## 4H-tin disulfide [P6₃mc], +3.6% shear deformation between [0001] and [1-100]
evGW0@r2SCAN results
theoretical minimum direct energy gap: 2.894 eV
lab value: unstrained SnS2 (P-3m1): smallest direct gap = 2.88 eV (optical measurement)

## NbOCl2Br [C2/m], at 2 GPa
HSE06+D3(BJ) results
theoretical minimum direct energy gap: 3.178 eV

## tetragonal phosphonium bromide (PH₄Br) [P4/nmm], +4.5% shear deformation between [100] and [001]
r2SCAN+D3(BJ) results
theoretical minimum direct energy gap: 4.715 eV

## PbZn4Se2Te3 [R3m], on the lattice of CdZn4Se2Te3
rev-vdW-DF2 results
theoretical minimum direct energy gap: 0.806 eV

## tetragonal LaLuCu₂O₂Se₂ [P4mm]
HSE06 results
theoretical minimum direct energy gap: 2.128 eV

## tetragonal NaLaHfO₄ [P4/nmm], at the lattice parameters of NaLaTiO₄
r2SCAN+D3(BJ) results
theoretical minimum direct energy gap: 3.723 eV

## triclinic BaAu₂SiTe₃Se [P1]
GGA-PBEsol results
theoretical minimum direct energy gap: 0.283 eV

## BaLu2O4 [Fd-3m]
MS0 results
theoretical minimum direct energy gap: 3.736 eV

## YTlSe2 [R-3m]
HLE17 results
theoretical minimum direct energy gap: 2.503 eV

## Sr3Zn3BiAs2H3 [R3], at 10 GPa
DD-r2SCANH results
theoretical minimum direct energy gap: 2.277 eV

## tetragonal InGa₂P₂As [I-4m2], (001) in-plane biaxial strain of +1.2%
LDA results
theoretical minimum direct energy gap: 0.550 eV

## tetragonal KMgBN₂ [I-4m2]
GGA-PBEsol results
theoretical minimum direct energy gap: 1.425 eV

## monoclinic NaYAs₂O₇ [C2]
GGA-PBEsol results
theoretical minimum direct energy gap: 3.820 eV

## tetragonal CuSc₃P₂Te₂ [P-4m2]
HISS results
theoretical minimum direct energy gap: 2.199 eV
hole conductivity effective mass (directional harmonic mean): 1.555 m_0

## rhombohedral NaZnSH [R-3m], at the lattice parameters of NaZnSeH
TASK results
theoretical minimum direct energy gap: 3.871 eV

## orthorhombic Cu₂ZnSiS₂Se₂ [Fmm2], pressurized to 4 GPa
rev-vdW-DF2 results
theoretical minimum direct energy gap: 0.901 eV